Crystal & Symmetry & Case & Functional & Remark & Computed E$_{g}$ [eV] & expt. \\
\hline
orthorhombic MgLuNO & Pmma & - & HSE06 hybrid DFT & - & 2.48 & - \\
orthorhombic Y$_{2}$CoNiIn$_{4}$ & Amm2 & - & HISS & - & 0.00 & - \\
Hf3TiC2N2 & P-6m2 & - & HSE06 hybrid DFT & - & 0.00 & - \\
cubic KAgRbIrH$_{6}$ & F-43m & - & HSE06 hybrid DFT & - & 3.82 & - \\
rhombohedral ordered Cd$_{0.75}$Mg$_{0.25}$S$_{0.5}$Te$_{0.5}$ & R3m & - & HSE06 hybrid DFT & - & 0.97 & - \\
tetragonal LaYGa$_{2}$ & P4/mmm & - & HSE06 hybrid DFT & - & 0.00 & - \\
PtN2 & Pa-3 & - & HSE06 hybrid DFT & - & 2.67 & - \\
monoclinic BaHfAs$_{2}$O$_{8}$ & C2/m & - & HSE06 hybrid DFT & - & 6.09 & - \\
trigonal TlGaAlP$_{3}$ & P3m1 & with the lattice vectors of InGaAlP$_{3}$ & HSE06 hybrid DFT & - & 1.45 & - \\
8H-SiC & P6$_{3}$mc & -1.5% strain applied along the [0001] axis & DFT-LDA & - & 1.65 & unstrained SiC (8H, P63mc): band gap 2.86 eV (indirect, exciton gap) \\
tetragonal AlNbO$_{4}$ & I-4m2 & - & r2SCAN meta-GGA & - & 2.11 & - \\
ZnHgSeTe & P3m1 & -1.5% biaxial strain in the (001) plane & B1WC & - & 0.41 & - \\
orthorhombic AgCNS & Pnnm & - & HSE06 hybrid DFT & - & 3.47 & AgCNS (C2/c): band gap 3.4 eV (powder, nanostructure, diffuse reflectance) \\
Zr$_{2}$CS MAX phase & - & (10-10)-plane biaxial strain: -3% & HSE06 hybrid DFT & - & 0.00 & unstrained Zr2CS (211 MAX phase, hexagonal, P63/mmc): band gap 0 eV (metallic, no gap) \\
SrCaO2 & P4/mmm & 3 + 3 superlattice & HSE06 hybrid DFT & - & 4.88 & - \\
CdGeBr4 & C2/m & - & LC-ωPBE & doubtful: the step to a band edge, which was taken from another method's bands, may not hold here & 8.01 & - \\